DFT results

With r2SCAN, we obtain for SnGe2SiO8 [No. 2] a volume of 9.6 Å³/atom.

With LDA, we obtain for the (1 0 0) facet of CaFe2PAs [No. 107] (3.9 Å film) (remark: doubtful: the gap is so narrow that the bands may be crossed or inverted) a calculated band gap of 0.08 eV.

With PBEsol, we obtain for Hf3Ge3N8 [No. 146] a lattice constant a of 9.975 Å and a lattice constant c of 6.423 Å.

Calculations on Be2Zn3Se2Te3 [Cm] with PBE yield a lattice constant a of 7.108 Å, a lattice constant b of 4.104 Å and a lattice constant c of 16.93 Å.

With r2SCAN, we obtain for a neutral H interstitial in TiMoCo6 [P-6m2] (24-atom cell) a largest shift of a host atom of 0.119 Å.

Experimentally, GaAs (F-43m) has a band gap of 1.43 eV (bulk). Calculations on GaAs with HSE06@PBE yield a calculated smallest direct gap of 0.773 eV.

Calculations on a 2D sheet of Hf3Se4STe with PBE yield a mean distance to the nearest neighbour of 2.645 Å, a height between the outermost atoms of 3.431 Å, a lattice constant a of 6.547 Å, a lattice constant b of 11.35 Å, a mean distance from Se to its 3 nearest neighbours of 2.685 Å and a mean distance from S to its 3 nearest neighbours of 2.544 Å.

With PBE, we obtain for Ge3C2 [Cm] (remark: doubtful: it includes the strain energy of another functional's geometry) a formation energy of 0.66 eV/atom.

With r2SCAN+rVV10, we obtain for a sheet of GeBiSbSe4 [R3m] (2 layers) (remark: doubtful) a work function of 4.39 eV.

With PBE, we obtain for the (1 0 0) facet of MnFe6 [No. 12] (10.1 Å film) (remark: doubtful) a work function of 4.34 eV.

When the (110) surface of ZnS (F-43m) is measured, the ionisation energy is 7.5 eV ((110) face, photoemission). With PBE, we obtain for the (1 1 0) facet of zincblende ZnS (11.4 Å film) an ionization potential of 6.04 eV.

With MACE-MPA-0+D3(BJ) (machine-learned potential), we obtain for the V_{W}⁰ defect (site 2 of 2) in W2Mo2Se7Te [No. 156] (36-atom cell, from the pure elements) a formation energy of 3.03 eV.

With PBE+D3(BJ), we obtain for a sheet of Bi2Te3 [R-3m] (2 layers) a cleavage energy of 0.47 J/m2.

Experimentally, GaP (F-43m) has an ionisation energy of 5.86 eV. With PBE, we obtain for the (11-20) surface of wurtzite GaP [P63mc] (5.8 Å film) an ionization potential of 5.67 eV.

Calculations on the (101) surface of PdNi2 [I4/mmm] (5.2 Å film) with MEAM (force field) yield a surface energy of 1.83 J/m2.

Calculations on the V_{Pd}⁰ defect in PdTe2 [No. 205] (24-atom cell, Te-rich) with rev-vdW-DF2 (remark: doubtful) yield a formation energy of 0.18 eV.